How well do first-principles methods describe Sr28In11 (Imm2)?

Volume
- expt.: 41.14 Å³/atom (diffraction)
- calculated, r²SCAN: 41.35 Å³/atom